Calculated properties

We ran PBE on tetragonal PbTiO3 (space group P4mm, tetragonal) (+2% equibiaxial strain in (001)) and found that its calculated E_gap is 1.73 eV.
When ScGaN2 (space group R-3m) is calculated with PBE, the calculated smallest valence-to-conduction band gap at the same k-point is 2.897 eV.
When rock-salt NaBr (space group Fm-3m, cubic) (-1.5% (110) biaxial strain, out-of-plane dimension fixed) is calculated with LDA, the orientationally averaged effective hole mass (harmonic average) is 0.995 m_e, the E(ε) − E(0) is 2.258 meV/atom and the half-trace of the in-plane stress tensor (compression negative) is -1.017 GPa.
We ran PBEsol0 on InAl2N3 (space group P3m1, trigonal) and found that its calculated E_gap is 3.03 eV.
We ran PBE on rock-salt SrO (space group Fm-3m) and found that its bulk elastic modulus is 85 GPa. When SrO (Fm-3m) is measured, the bulk modulus is 88 GPa (ultrasonic pulse-echo).
When AlB2-type YB2 (-3.6% equibiaxial strain in (0001)) is calculated with r2SCAN, the room-temperature resistivity is 12.7 μΩ-cm. In experiments on unstrained YB2 (P6/mmm), the resistivity is 39 μΩ cm (300 K).
We ran PBE on RuWN (space group P4/nmm) and found that its DOS within ~0.2 eV of EF is 0.707 states/eV per atom.
When TiWN (space group P4/nmm, tetragonal) is calculated with PET-MAD-S 1.6 (machine-learned potential), the C44 is 102.7 GPa, the Poisson's ratio (Voigt–Reuss–Hill average) is 0.299, the polycrystalline longitudinal sound velocity is 5.566 km s⁻¹, the transverse acoustic velocity vT in polycrystalline form is 2.982 km s⁻¹ and the Debye temperature from elastic wave velocities is 433.6 K.
We ran GW (G0W0@PBE) on cubic GaP (at the lattice parameters of AlP) and found that its calculated E_gap is 2.08 eV. In the lab, unstrained GaP (zinc blende, F-43m) shows a band gap of 2.26 eV (indirect).
We ran PBEsol on Si2P2O (space group Cmc21, orthorhombic) and found that its transverse acoustic velocity vT in polycrystalline form is 3.852 km s⁻¹ and its Debye temperature from elastic wave velocities is 479.1 K.
We ran PBEsol on GaAl3As4 (space group R3m, rhombohedral) and found that its polycrystalline shear modulus in the Voigt-Reuss-Hill approximation is 40.31 GPa, its E_Hill is 101.8 GPa, its C11 is 133.1 GPa, its C12 is 44.95 GPa and its C13 is 36.76 GPa.
We ran PBEsol on GeSi3 (space group P3m1) (-1.5% uniaxial strain along [0001]) (remark: doubtful: the gap is so narrow that the bands may be inverted) and found that its orientationally averaged effective hole mass (harmonic average) is 0.204 m_e.
We ran PBE on MgZnSSe (space group Pmm2, orthorhombic) and found that its calculated smallest valence-to-conduction band gap at the same k-point is 1.980 eV.
We ran PET-MAD-S 1.6 (machine-learned potential) on cubic BAs (+3.6% [111] uniaxial strain, lateral dimensions fixed) and found that its E(ε) − E(0) is 16.35 meV/atom and its uniaxial tensile stress (negative in compression) is 10.29 GPa.
We ran WC on B2 RuAl (space group Pm-3m) and found that its DOS within ~0.4 eV of EF is 0.740 states/eV per atom.
We ran mBJ on MgSiO3 (space group R-3c) and found that its conduction-band effective mass is 0.46 m_e.
We ran rigid-ion Morse (force field) on ZrO2 (space group P42/nmc, tetragonal) (+3% (001) biaxial strain, out-of-plane dimension fixed) (remark: doubtful) and found that its E(ε) − E(0) is 44.87 meV/atom and its half-trace of the in-plane stress tensor (compression negative) is 20.26 GPa.
When B2NP (space group P-4m2) (-1% biaxial strain in the (001) plane) is calculated with PBEsol, the atomic volume is 8.4 Å³/atom.
When ScAlRh2 (space group P4/mmm) is calculated with PET-OMAD-S (machine-learned potential), the Debye temperature from elastic wave velocities is 426.4 K.
We ran PET-MAD-S 1.6 (machine-learned potential) on Ta3NbC2 (space group P3m1, trigonal) and found that its bulk elastic modulus is 240 GPa.
We ran PET-OMAD-S (machine-learned potential) on TaAg3 (space group Pm-3m, cubic) (remark: without LO-TO splitting) and found that its highest optical phonon frequency at Γ is 167 cm-1.
We ran PBEsol on fluorite-type AuGa2 (+3% (001) biaxial strain, out-of-plane dimension fixed) and found that its ρλ perpendicular to the c-axis is 10.04 10⁻¹⁶ Ω m², its ρλ figure of merit for c-axis transport is 10.84 10⁻¹⁶ Ω m² and its half-trace of the in-plane stress tensor (compression negative) is 4.724 GPa.
We ran PET-OMAD-S (machine-learned potential) on Cd4Te3Se (space group Cm, monoclinic) and found that its formation energy from the elements is -0.41 eV/atom.
We ran r2SCAN on fcc Ir (space group Fm-3m, cubic) and found that its DOS within ~0.2 eV of EF is 0.888 states/eV per atom, its average electron speed at the Fermi level is 8.115 10⁵ m/s, its polycrystalline shear modulus in the Voigt-Reuss-Hill approximation is 242.9 GPa, its E_Hill is 600.0 GPa, its C11 is 638.7 GPa and its C12 is 246.9 GPa. Experiment gives it a shear modulus of 208 GPa (293 K), a Young's modulus of 530 GPa (fcc, 298 K, annealed), a C11 of 600 GPa (single crystal, 294 K) and a C12 of 252 GPa (0 K).